Compound & Symmetry & Case & Theory & Remark & Result & experimental value \\
\hline
NbZrO$_{4}$ & P$\bar{4}$m2 & - & DFT (LDA) & doubtful: it includes the strain energy of another functional's geometry & formation energy from the elements -3.26 eV atom⁻¹ & - \\
HgBa$_{2}$CuO$_{4}$ & P4/mmm & +3% biaxial strain in the (001) plane & DFT-r2SCAN & - & N(E) within ~0.2 eV of E$_{F}$ 0.099 states/eV per atom; E$_{strain}$ 16.16 meV per atom; ⟨σ$_{∥}$⟩ (tension positive) 4.501 GPa & - \\
TbCuIn & P$\bar{6}$2m & -1.5% biaxial strain in the (0001) plane & PET-OMat-S (machine-learned potential) & - & E$_{strain}$ 3.185 meV per atom; ⟨σ$_{∥}$⟩ (tension positive) -1.533 GPa & - \\
ordered Co$_{2}$Si$_{0.25}$Ge$_{0.75}$ & P$\bar{6}$m2 & at 2.5 GPa & DFT-r2SCAN & - & change in cell volume -1.048 % & - \\
CuZrO3 & R3 & - & DFT-PBEsol & not the ground state & N(E) within ~0.2 eV of E$_{F}$ 0.881 states/eV per atom; highest spin moment of any atom 0.537 Bohr magnetons & - \\
sodium nickelate & P2$_{1}$/c & +1% biaxial strain in the (001) plane & DFT-PBEsol & - & highest spin moment of any atom 0.704 Bohr magnetons; E$_{strain}$ 1.001 meV per atom; ⟨σ$_{∥}$⟩ (tension positive) 2.009 GPa & unstrained NaNiO2 (monoclinic Jahn-Teller distorted layered structure, C2/m): ordered moment 1 μB (powder, for Ni, neutron diffraction) \\
BaPbHf$_{2}$S$_{6}$ & P4/mmm & - & MACE-MPA-0 (machine-learned potential) & - & formation energy from the elements -1.37 eV atom⁻¹ & - \\
ordered GeS$_{0.5}$Se$_{0.5}$ & - & isolated sheet & DFT-PBEsol & - & ionization potential (IP) 4.41 eV & - \\
Sn$_{8}$Ge$_{7}$C & F$\bar{4}$3m & - & DFT-PBEsol & - & lowest zone-center optical phonon frequency (negative if imaginary) 35.92 1/cm & - \\
AgAlSeTe & Cc & - & HSE06@PBE & - & calculated E$_{g}$ 1.91 eV & - \\
YIn$_{3}$ & Pm$\bar{3}$m & at 10 GPa & DFT-PBE & - & lowest zone-center optical phonon frequency (negative if imaginary) 111.8 1/cm & - \\
HfCrAlC & P6$_{3}$mc & - & PET-OMat-S (machine-learned potential) & - & formation energy from the elements -0.40 eV atom⁻¹ & - \\